Sc5Pt2Au3Sn3Sb2 in Imm2 by HSE → volume 22 Å³ per atom
FeSbO4 in I41md by HSE → volume 11 Å³ per atom
Mg2Ni in Cmcm by r²SCAN → volume 16 Å³ per atom [expt.: Mg2Ni (P6222): volume 17.17 Å³/atom (diffraction)]
ordered In0.2Al0.8N in I-4m2 by r²SCAN → volume 11 Å³ per atom
TlGaTe2 in I4/mcm by r²SCAN → volume 32 Å³ per atom [expt.: volume 30.48 Å³/atom (diffraction)]
Mg4Zr12C3N13 in R-3m by r²SCAN → volume 12 Å³ per atom
Y2PaTc2 in C2/c by GGA-PBEsol → volume 22 Å³ per atom
calcium-ferrite-type CaGa2O4 in Pnma by r2SCAN0 → volume 10 Å³ per atom [expt.: CaGa2O4 (P21/c): volume 13.29 Å³/atom (diffraction)]
Mg2HfZr3N6 in P3m1 by r²SCAN → volume 12 Å³ per atom
CuGaF4 in P21/c by r2SCAN+D4 → volume 13 Å³ per atom
KAgGeS3 in Pc by revTPSS → volume 25 Å³ per atom
Hg6Cd in R-3 by LDA → volume 22 Å³ per atom
Cs6O in I4/mmm by r²SCAN → volume 81 Å³ per atom
AlVWO6 in P42nm by r2SCAN+U → volume 10 Å³ per atom
BaLa7Y7HfO24 in P1 by r²SCAN → volume 15 Å³ per atom
ZnInPS in R3m by HSE → volume 23 Å³ per atom